Calculated properties

cubic AlPdCuZr [F-43m, No. 216]; PBEsol; incompressibility: 154 GPa
ramsdellite TiO2 [Pnma, No. 62], under biaxial strain of +2.4% in the (100) plane; GFN1-xTB (tight binding); volume: 10.2 Å^3/atom; vs observed: unstrained TiO2 (Pnma): volume 11.43 Å³/atom (diffraction)
rhombohedral Sn2Si3Ge5 [R3m, No. 160], under +2.25% shear between [0001] and [1-100]; r2SCAN+rVV10; strain-induced change in total energy: 1.608 meV/atom; shear stress: 0.955 GPa
orthorhombic Al3Mo2 [Fdd2, No. 43]; HSE06 (remark: doubtful: it includes the strain energy of another functional's geometry); formation enthalpy: -0.12 eV atom⁻¹
monoclinic Nb2Ba2O7 [C2/m, No. 12]; LDA; volume: 19.4 Å^3/atom
orthorhombic SrPAs [Cmcm, No. 63]; HSE06 (remark: doubtful: it includes the strain energy of another functional's geometry); formation enthalpy: -0.57 eV atom⁻¹
TiRh2 [Cmmm], -0.5% biaxial strain in the (001) plane; BEEF-vdW; volume: 14.6 Å^3/atom
tetragonal RhMo2Ti2 [I4/mmm, No. 139]; rMS-RPBEl; formation enthalpy: -0.49 eV atom⁻¹
tetragonal CuIr2Ru [P4/mmm, No. 123]; HSE06; density of states within about 0.2 eV of the Fermi energy: 0.613 states/eV per atom; mean magnitude of the group velocity on the Fermi surface: 6.271 10⁵ m/s; Hill-averaged shear modulus GH: 170.4 GPa; polycrystalline Young's modulus (Hill): 428.1 GPa; second-order elastic constant C11: 620.8 GPa; second-order elastic constant C12: 117.6 GPa
anti-CdI2-type Ti2O, under +4.5% shear between [11-20] and [1-100]; r²SCAN (remark: without LO-TO splitting); top zone-centre optical mode: 509 cm⁻¹
tetragonal Ni2PdRuGe2 [P4mm, No. 99]; r²SCAN; intrinsic resistivity at 300 K: 67.2 μΩ-cm
monoclinic Al4In2Se5S [Cm, No. 8]; HSE06+D3(BJ); Hill-averaged shear modulus GH: 17.08 GPa; polycrystalline Young's modulus (Hill): 43.31 GPa; Γ-point frequency of the computational cell's topmost phonon branch: 458.9 cm⁻¹; alloy formation enthalpy from the C2/m parent compounds InAl2S3 and InAl2Se3: -3.523 meV/atom; VRH Poisson's ratio: 0.268
tetragonal SnCu2Au2Sb [I4mm, No. 107], +2% (001) biaxial strain, out-of-plane dimension fixed; MACE-MPA-0 (machine-learned potential); strain-induced change in total energy: 7.045 meV/atom; ⟨σ∥⟩ (tension positive): 2.788 GPa
monoclinic KSeS7 [Cm, No. 8]; vdW-DF2; calculated E_gap: 0.00 eV
tetragonal Zn2GeTe4 [I-42m, No. 121], -0.75% uniaxial deformation along [100]; MACE-MPA-0+D3(BJ) (machine-learned potential); lowest ω_opt(Γ) (< 0 if imaginary): 51.77 cm⁻¹
rhombohedral ZrSn2Se6 [R-3, No. 148]; LDA (VWN); density of states within about 0.2 eV of the Fermi energy: 0.203 states/eV per atom
α-Bi2O3 [P21/c, No. 14], at 5 GPa; PBEsol; volume: 15.3 Å^3/atom; vs observed: Bi2O3 (P21/c) at ambient pressure: volume 16.47 Å³/atom (diffraction)
rhombohedral Ni2LaGe [R-3m, No. 166]; PBEsol; formation enthalpy: -0.58 eV atom⁻¹
rhombohedral Ge5Sn3 [R3m, No. 160]; GFN1-xTB (tight binding); volume: 27.3 Å^3/atom
Ti2Pt2Ni2InAl [P-4m2]; MACE-MPA-0 (machine-learned potential); second-order elastic constant C44: 76.91 GPa; VRH Poisson's ratio: 0.372; polycrystalline P-wave velocity: 4.647 km/s; vt (polycrystal): 2.099 km/s; θD from the mean sound velocity: 286.2 K
tetragonal CoLaP [I41md, No. 109], under biaxial strain of -0.8% in the (001) plane; LDA; volume: 17.8 Å^3/atom
rhombohedral In4BP2As3 [R3m, No. 160]; LDA (remark: doubtful: it includes the strain energy of another functional's geometry); formation enthalpy: 0.03 eV atom⁻¹
tetragonal Al3CuFe2 [P4/mmm, No. 123]; PBEsol+DMFT; largest lasting magnetic moment of any d shell in the paramagnetic regime: 0.347 μ_B; largest instantaneous d-shell magnetic moment: 1.645 μ_B; quasiparticle mass enhancement factor m*/mb: 1.466
tetragonal AuTiZr [I4mm, No. 107]; MS2; density of states within about 0.2 eV of the Fermi energy: 0.473 states/eV per atom; mean magnitude of the group velocity on the Fermi surface: 3.679 10⁵ m/s